First-principles data

Ag2CdCl4 (C2/m); GGA-PBEsol; volume per atom 23.6 Å^3/atom
β-Mg2P2O7 (C2/m); HSE; calculated E_g 7.46 eV
trigonal TiAu2F6 (No. 162); PBEsol+U; calculated E_g (direct) 0.913 eV
tetragonal SnAl2BaO6 (No. 123), on the lattice of BaTi2SnO6; GGA-PBEsol; 589 nm reflectivity 8.677 %; real part of the complex refractive index at 589 nm 1.653; optical constant k at λ = 589 nm 0.449; real part of the complex refractive index at 193 nm 2.037; optical constant k at λ = 193 nm 1.104
triclinic niobium pentoxide (No. 2), at 12 GPa; PET-OMAD-S+D3(BJ) (machine-learned potential); volume per atom 10.3 Å^3/atom; vs lab value: Nb2O5 (C2/c) at ambient pressure: volume = 11.91 Å³/atom (diffraction)
Pd7AuIn4 (P-6m2); AM05 (remark: doubtful: it includes the strain energy of another functional's geometry); E_form -0.46 eV/atom
rhombohedral BeNaKGeCl6 (No. 146), -2% biaxial strain in the (0001) plane; r²SCAN; CBM effective mass 1.59 mₑ
triclinic C24H15F6O8PSe8 (No. 2), on the lattice of C24H15F6O8PS8; rVV10; nearest-neighbor distance averaged over all atoms 1.345 Å; average distance from the Se site to its 2 nearest neighbors 1.897 Å
tetragonal HfK2ClBr5 (No. 107), on the lattice of Rb2HfClBr5; HSE; calculated E_g (direct) 4.407 eV
monoclinic Sn2InAu6 (No. 12); GGA-PBEsol; a-axis length 8.584 Å; b-axis lattice constant 4.939 Å; cell parameter along the c axis 8.648 Å; density 14.39 g cm⁻³; nearest-neighbor distance averaged over all atoms 2.835 Å; conventional unit cell angle β 105.1 deg
rhombohedral PbInTlCaCl6 (No. 146), on the lattice of CaTlInPbBr6; GGA-PBEsol; hole eff. mass (directional harmonic avg.) 4.732 mₑ
tetragonal NiPtRu2N (No. 123), at 10 GPa; SevenNet-0 (machine-learned potential); volume per atom 11.9 Å^3/atom